Simulation summary

At the PBE level, the (110) PtNi4Al5 surface in P4/mmm (8.2 Å slab) shows a workfunction of 4.59 eV.
At the PBEsol level, the (11-20) CrZnTe2 surface in R-3m (5.9 Å slab) (remark: not the ground state) shows a workfunction of 4.39 eV.
According to PBE+D2, a two-dimensional structure of tetragonal iron(II) telluride (thickness 1 layer) has a workfunction of 4.34 eV. When FeTe (P4/nmm) is measured, the work function is 4.43 eV (film, 10 layers, (001) face, UPS).
According to PBE, the (001) MnP-type vanadium monosulfide surface (11.4 Å slab) has a workfunction of 4.44 eV.
At the r2SCAN+D3(BJ) level, the (111) fluorite-type Al2Cu surface (16.5 Å slab) shows a workfunction of 4.44 eV.
At the PW91 level, the (110) YInN2 surface in P4/mmm (9.5 Å slab) shows a workfunction of 3.67 eV.
According to PBE, the (11-20) CuAl3 surface in R-3m (4.3 Å slab) has a workfunction of 4.44 eV.
At the PBE level, the (11-20) surface of Al2CS in R3m (3.4 Å film) shows a workfunction of 4.65 eV.
At the PBE level, a slab cut parallel to the (11-20) plane of tantalum carbide (approximately 8 Å thick, with V on the outermost Ta sites) shows a workfunction of 3.99 eV.
According to r2SCAN+D3(BJ), the (100) surface of KIn4 in I4/mmm (9.9 Å film) has a workfunction of 3.55 eV.
At the revPBE level, a two-dimensional structure of ordered Mo0.25W0.75Te2 shows a workfunction of 4.29 eV.
According to LDA, the (110) LiMg2Ga surface in Fm-3m (6.9 Å slab) has a workfunction of 4.03 eV.
According to PBE, the (11-20) rhombohedral bismuth surface (13.7 Å slab) has a workfunction of 4.05 eV. In the lab, Bi (R-3m) shows a work function of 4.31 eV (298 K, photoelectric).
At the PBE level, the (11-20) MoSiC2 surface in P63mc (7.8 Å slab) shows a workfunction of 4.57 eV.
At the PBE level, the (100) surface of Fe3Ni2 in C2/m (17.4 Å film) shows a workfunction of 4.58 eV.
At the rSCAN level, the (001) rock-salt indium arsenide surface (11.3 Å slab) shows a workfunction of 4.71 eV. Experiment gives InAs (F-43m) a work function of 5.07 eV.
At the PBEsol level, the (110) platinum surface (20.8 Å slab) shows a workfunction of 5.35 eV. Experimentally, it has a work function of 5.4 eV ((110) face).
At the LDA level, the (100) TiGeSi surface in Fdd2 (4.9 Å slab) shows a workfunction of 4.77 eV.
At the PBE level, a two-dimensional structure of NbMoS2Se2 (remark: doubtful) shows a workfunction of 5.68 eV.
According to r²SCAN, the (11-20) WSiC2 surface in P3m1 (9.3 Å slab) has a workfunction of 4.59 eV.
At the LDA level, the (100) surface of TiPtSi2 in Pmn21 (8.1 Å film) shows a workfunction of 4.67 eV.
According to MS2, the (11-20) niobium phosphide surface in P-6m2 (4.9 Å slab) has a workfunction of 4.37 eV.
At the PBEsol level, the (0001) BaSn3 surface in P63/mmc (8.1 Å slab) shows a workfunction of 3.56 eV.
According to LDA, the (100) Ge3Si2C surface in Imm2 (9.1 Å slab) has a workfunction of 4.97 eV.
According to r²SCAN, the (100) thorium digermanide surface in Cmmm (6.0 Å slab) has a workfunction of 4.04 eV.
At the PBEsol level, a (100) film of Pt2GeSi (about 7 Å thick ({110} on the underlying tetragonal axes), with Zr for the outermost Ge) shows a workfunction of 3.16 eV.
At the r²SCAN level, the (010) HfNiGeSi surface in P21/m (3.7 Å slab) shows a workfunction of 4.53 eV.
At the optB88-vdW level, a two-dimensional structure of TiZrNTe2 in R3m (2-layer stack) (remark: doubtful) shows a workfunction of 3.92 eV.
According to r2SCAN+D3(BJ), a slab cut parallel to the (0001) plane of Cu3Sn (film thickness ~9 Å) has a workfunction of 4.48 eV.
At the PBE level, a two-dimensional structure of WReS4 shows a workfunction of 4.30 eV.
According to optB88-vdW, the (001) surface of AuGa in Pnma (16.1 Å film) has a workfunction of 4.42 eV.
At the r²SCAN level, the (10-10) PtTe surface in P63/mmc (18.3 Å slab) shows a workfunction of 4.77 eV.